First-principles data

PET-MAD-S 1.6+D3(BJ) (machine-learned potential) predicts that indium arsenide (InAs) (uniaxial strain ε = +1% along [111]) has a volume of 28.1 Å³/atom. Experimentally, unstrained InAs (F-43m) has a volume of 27.79 Å³/atom (diffraction).
revPBE gives θ-tantalum nitride (P-6m2) (uniaxial strain ε = +1.6% along [1-100]) a volume of 11.2 Å³/atom. Experiment gives unstrained TaN (P-6m2) a volume of 10.78 Å³/atom (diffraction).